Formula & Symmetry & Case & Functional & Result & observed \\
\hline
H3Sn2PCO3Cl2 & P-1 & As substituting for C, 1 in 4 & DFT-HSE06 & calculated widest gap in the density of states around EF 1.689 eV; calculated gap between the highest occupied and lowest unoccupied levels 1.189 eV; net spin magnetisation per cell 1 μB; largest local magnetic moment (spin contribution) 0.164 μB & - \\
cubic RbK2Bi & Fm-3m & - & DFT-HSE06 & calculated widest gap in the density of states around EF 0.839 eV; calculated gap between the highest occupied and lowest unoccupied levels 0.839 eV & - \\
monoclinic InAl5As6 & C2 & - & DFT-HSE06 & calculated widest gap in the density of states around EF 2.107 eV; calculated gap between the highest occupied and lowest unoccupied levels 2.107 eV & - \\
Fe3Al2Si3 & P-1 & C substituting for Si (6-fold site), 1 in 12 & HSEsol & calculated widest gap in the density of states around EF 1.023 eV; calculated gap between the highest occupied and lowest unoccupied levels 1.023 eV & undoped Fe3Al2Si3 (P-1): band gap = 0.18 eV (polycrystal, Arrhenius plot of resistivity) \\